Calculated properties

| Compound | Space group | System | measured | Theory | Remark | Result |
|---|---|---|---|---|---|---|
| SnZrSi2O7 | C2, monoclinic | - | - | hybrid DFT (HSE06) | without LO-TO splitting | highest-frequency Γ mode without LO–TO splitting 1029 cm-1 |
| MgSe | R3m, rhombohedral | +1% [1-100] uniaxial strain | - | DFT (r2SCAN) | - | strain-induced change in total energy 0.402 meV per atom; uniaxial stress σ (positive in tension) 0.493 GPa |
| K2CdSnS4 | I-42m, tetragonal | biaxial ε∥ = +1.5%, (110) plane | - | DFT-PBEsol | - | strain-induced change in total energy 2.105 meV per atom; average in-plane stress (tensile positive) 0.887 GPa |
| Zn3CdS4 | Amm2 | - | Cd0.25Zn0.75S (alloy, P63mc): band gap 3.2 eV (film, optical absorption) | hybrid DFT (HSE06) | - | computed lowest direct bandgap 2.922 eV |
| ZnCd3Al4As4O4 | P1, triclinic | - | - | hybrid DFT (HSE06) | - | enthalpy of formation -1.04 eV/atom |
| RhCuAl | P-3m1 | - | - | rVV10 | - | DOS near EF (about ±0.2 eV) 0.496 states/eV per atom |
| CaGa2O4 | Fd-3m, cubic | - | - | HSE03 | - | computed lowest direct bandgap 4.339 eV |
| wolframite-type GaTaO4 | P2/c | -0.5% uniaxial strain along [100] | - | DD-RSH-CAM | - | computed lowest direct bandgap 6.627 eV |
| NdNiSi3 | I4mm, tetragonal | - | - | SevenNet-0 (machine-learned potential) | - | lowest ω_opt(Γ) (< 0 if imaginary) 74.19 cm-1 |
| Mo6RuAlC4 | P-6m2 | on the lattice of Ti6RuAlC4 | - | DFT (r2SCAN) | - | DOS near EF (about ±0.4 eV) 0.643 states/eV per atom |
| HfSnS4 | C2/m | - | - | r2SCAN+D3(BJ) | - | lattice parameter along the a axis 13.38 angstrom; lattice constant b 3.635 angstrom; c lattice constant 6.373 angstrom; volumetric mass density 5.135 g/cm3; mean distance to the closest neighbouring atom 2.545 angstrom; β (conventional cell) 117.4 degrees |
| BaPdCdGa | R3m, rhombohedral | +2% [0001] uniaxial strain | - | DFT (r2SCAN) | - | average volume per atom 26.7 Å³ per atom |
| BiInS3 | Cmc21 | - | - | rVV10 | without LO-TO splitting | highest-frequency Γ mode without LO–TO splitting 313 cm-1 |
| CdMgO2 | P63/mmc | - | - | DFT-PBEsol | - | average volume per atom 15.7 Å³ per atom |
| ScZr5 | P-62m, hexagonal | - | - | hybrid DFT (HSE06) | - | DOS near EF (about ±0.2 eV) 0.486 states/eV per atom; G_Hill 55.62 GPa; Hill Young's modulus EH 138.8 GPa; elastic stiffness constant C11 168.1 GPa; elastic stiffness constant C12 50.93 GPa; elastic stiffness constant C13 54.14 GPa |
| Zr2CuAl2 | P4/mbm | on the lattice of Zr2AuAl2 | - | AM05 | - | DOS near EF (about ±0.2 eV) 0.490 states/eV per atom |